Calculated properties

rhombohedral magnesium scandium tantalum oxide Mg2ScTaO6 [R3]; DFT (PBEsol); theoretical widest gap near the Fermi level: 4.416 eV; theoretical gap between filled and empty levels: 4.416 eV
monoclinic yttrium palladium germanide Y2PdGe [P2_1/m], (110) surface plane, 10.0 Å film; optB88-vdW (remark: doubtful: it includes the strain energy of another functional's geometry); surface energy: 1.64 J/m2
hexagonal VNbCSn [P-6m2], (11-20) surface plane, 7.9 Å film; r2SCAN meta-GGA; work function: 3.98 eV
rhombohedral Mg4Pt2PdAu intermetallic [R-3m], neutral Au on the Pt site, 32-atom cell; rev-vdW-DF2; density of states within about 0.4 eV of the Fermi level: 0.325 states/eV per atom
triclinic Al2Te2ClI [P1]; r2SCAN+D3(BJ); electron effective mass: 0.35 m_e
rhombohedral Ga3B2P3Sb2 [R3m], (11-20) surface plane, 7.5 Å film; r2SCAN meta-GGA; surface energy: 0.47 J/m2
baddeleyite-type TiO2, Sn at the Ti position, 1 in 8; LDA+U; theoretical widest gap near the Fermi level: 2.713 eV; theoretical gap between filled and empty levels: 2.713 eV [measured: undoped TiO2 (anatase, I41/amd): band gap = 3.29 eV]
rhombohedral manganese nickel selenide MnNiSe3 [R-3]; optB88-vdW (remark: not the ground state); magnetic moment: 0.38 μB/atom
AgIn5, (110) film, about 9 Å thick, with Zn for the outermost In; DFT (PBEsol); work function: 4.09 eV
monoclinic ruthenium platinum oxide RuPtO4 [P2_1/c], neutral N interstitial, 24-atom cell; DFT (PBEsol); density of states within about 0.4 eV of the Fermi level: 0.443 states/eV per atom
rhombohedral ordered Sn0.5Ge0.5 [R3m], Ga at the Sn position (site 1 of 4), 1 in 16; DFT (PBEsol); substitution energy: -0.01 eV
hexagonal CsVCl3 [P63/mmc], (10-10) surface, 12.4 Å film; DFT (PBEsol) (remark: not the ground state; doubtful: differences from other cells or methods may come from unequal k-meshes, smearings or other settings); largest spin moment on one atom: 1.883 μB
tetragonal yttrium iridium gallium silicide YIr2GaSi [P4/nmm], (100) surface plane, 8.1 Å film; DFT (PBEsol); density of states within about 0.2 eV of the Fermi level: 0.614 states/eV per atom
CuGa2S3Br [P1]; DFT (PBEsol) (remark: doubtful: it relaxed to a cell whose proportions differ from the given one's by over 8%); volume: 21.4 Å³/atom
K3NaCu2As2 [Pm], neutral Na vacancy, 32-atom cell; DFT (PBEsol); theoretical widest gap near the Fermi level: 1.027 eV; theoretical gap between filled and empty levels: 0.000 eV
cubic PdAgZn2 intermetallic [Fm-3m], (110) surface plane, 10.8 Å film; DFT-LDA; density of states within about 0.2 eV of the Fermi level: 0.344 states/eV per atom
ilmenite-type SnZnO3, Co at the Zn position, 25% Co; LDA+U; net spin moment of the cell: 3 μB; largest spin moment on one atom: 2.632 μB
Zr3FeN [Cmcm]; HSE06 hybrid DFT; theoretical band gap: 0.00 eV
SrPdAuSn2 [P4/nmm], (100) surface, 7.0 Å film; HSE06 hybrid DFT (remark: doubtful: it includes the strain energy of another functional's geometry); surface energy: 0.77 J/m2
monoclinic ruthenium oxide RuO2 [C2/m], (100) surface plane, 20.7 Å film; HSE06 hybrid DFT; theoretical band gap: 0.00 eV [measured: bulk RuO2 (P42/mnm): band gap = 0 eV (a metal, no gap)]
TaMo8 [I4/mmm]; HSE06 hybrid DFT; theoretical band gap: 0.00 eV
rhombohedral Y3Pd2Al7 intermetallic [R-3m]; BLYP; density of states within about 0.4 eV of the Fermi level: 0.503 states/eV per atom
cubic CaAuAgIn intermetallic [F-43m], (110) surface plane, 7.3 Å film; HSE06 hybrid DFT; work function: 3.50 eV
Sn3Ge2Si7 [P3m1], P substituting for Si (site 7 of 7), 1 in 21; r2SCAN meta-GGA; lattice constant a: 4.095 Å; lattice constant c: 19.87 Å; mean distance from the doped site to its 4 nearest neighbours: 2.508 Å; change in volume per atom: 0.222 %
trigonal MoWSe3Te [P-3m1], Sb at the Te position, 1 in 8; r2SCAN+D3(BJ) (remark: doubtful: the moment doesn't fit the electron count, so bands are partly filled on this k-mesh); net spin moment of the cell: 0.806 μB; largest spin moment on one atom: 0.091 μB
monoclinic titanium tantalum selenide TiTa2Se4 [C2/m]; r2SCAN meta-GGA; formation energy: -1.03 eV/atom
tetragonal Ti2NiAl intermetallic [I4/mmm], (100) surface plane, 4.1 Å film; optPBE-vdW (remark: doubtful: it includes the strain energy of another functional's geometry); surface energy: 1.79 J/m2
monoclinic SnPb4STe4 [Cm]; DFT (PBEsol); lowest optical phonon at the zone centre (negative if imaginary): 22.45 cm⁻¹
tetragonal Sr8Pd5Au intermetallic [I-4], Ba at the Sr position (next to 1 Au and 2 Pd), 1 in 16; GAM (remark: doubtful: it includes the strain energy of another functional's geometry); substitution energy: 0.09 eV
Hf4ZrSe10 [C2/m], neutral Se vacancy (site 1 of 3), 45-atom cell, from the pure elements; r2SCAN+D3(BJ) (remark: doubtful); formation energy: 3.59 eV
orthorhombic ordered AuBr0.5I0.5 [Cmme], neutral I on the Br site, 32-atom cell; HSE06+D3(BJ); theoretical widest gap near the Fermi level: 2.227 eV; theoretical gap between filled and empty levels: 2.227 eV
Rh3Sn4 [R-3m], Co substituting for Rh (next to 2 Rh and 6 Sn), 1 in 12; DFT (PBEsol); density of states within about 0.4 eV of the Fermi level: 0.518 states/eV per atom